{"compound": "Na3Co2O5", "space_group": "P-1", "method": "r2SCAN+U", "max. atomic moment [μ_B]": 0.78, "μ_0M_s [T]": 0.00, "magnetic energy difference ΔE = E_other − E_FM (lowest-energy other order) [meV per magnetic atom]": -1.3}
{"compound": "Tl2CO3", "space_group": "C2/m", "method": "r2SCAN+rVV10", "formation enthalpy [eV/atom]": -1.24, "observed": "formation enthalpy = -700 kJ/mol (298 K)"}
{"compound": "KNaMgTe2", "space_group": "Pbcm", "method": "DFT (PBE)", "modulus of rigidity (G) [GPa]": 7.4, "E [GPa]": 19}
{"compound": "RbGeBr3", "space_group": "P4/mbm", "method": "r2SCAN+rVV10", "V/N [A^3/atom]": 32.2, "observed": "RbGeBr3 (Pna21): volume = 34.80 Å³/atom (diffraction)"}